First-principles data

Task: estimate the vdW-DF2 result for cyanospinel dipotassium tetracyanozincate.
Answer: unit-cell edge length a 12.636 Å
Experimentally, it has a = 12.57 Å (H1_1 (spinel type), diffraction).

Task: estimate the rev-vdW-DF2 result for Sn2K2S5 (C2/c).
Answer: unit-cell edge length a 11.103 Å, unit-cell parameter b 7.728 Å, lattice parameter c 11.655 Å and ∠(a, c) 107.96 °

Task: estimate the r²SCAN result for vacancy-ordered double perovskite cesium hexaiodotellurate(IV).
Answer: unit-cell edge length a 11.903 Å
In experiments on it, a = 11.72 Å (cubic).

Q: What does r2SCANh give for cubic caesium lead chloride (Pm-3m)?
A: The unit-cell edge length a is 5.673 Å.
Experimentally, CsPbCl3 (Pm-3m) has a = 5.599 Å (cubic perovskite, above 47 C).

Task: estimate the AM05 result for tetragonal barium tungsten oxide.
Answer: unit-cell edge length a 5.636 Å and lattice parameter c 12.684 Å
Experimentally, it has a = 5.64, c = 12.689 Å (tetragonal).

Task: estimate the PBEsol result for praseodymium hexaboride (Pm-3m).
Answer: unit-cell edge length a 4.120 Å
Measurements on it find a = 4.13 Å (cubic, X-ray diffraction).

Q: What does r2SCANh give for K3B6O10Cl (R3m)?
A: The unit-cell edge length a is 10.052 Å and the lattice parameter c is 8.852 Å.
Experiment gives it a = 10.062, c = 8.836 Å (X-ray diffraction).

Task: estimate the r²SCAN result for L12 FePt3 (Pm-3m).
Answer: unit-cell edge length a 3.884 Å
Experiment gives FePt3 (Pm-3m) a = 3.866 Å (isoferroplatinum).

Q: What does PBE0 give for C15 YFe2 (Fd-3m)?
A: The unit-cell edge length a is 7.527 Å.
In experiments on YFe2 (Fd-3m), a = 7.355 Å (MgCu2 type).

Q: What does optB88-vdW give for erbium monosilicide (Cmcm)?
A: The unit-cell edge length a is 4.228 Å, the unit-cell parameter b is 10.420 Å and the lattice parameter c is 3.803 Å.
Experimentally, ErSi (Cmcm) has a = 4.19, b = 10.35, c = 3.78 Å (diffraction, on the paper's own axes).

Q: What does RPBE give for NdFeO3 (Pnma)?
A: The unit-cell edge length a is 5.755 Å, the unit-cell parameter b is 7.877 Å and the lattice parameter c is 5.508 Å.
Experiment gives NdFeO3 (Pnma) a = 5.584, b = 7.764, c = 5.453 Å (powder XRD, on the paper's own axes).

Task: estimate the PBE0 result for FeBaSi4O10 (P4/ncc).
Answer: unit-cell edge length a 7.539 Å and lattice parameter c 16.287 Å
Experimentally, it has a = 7.495, c = 16.05 Å (gillespite, X-ray diffraction).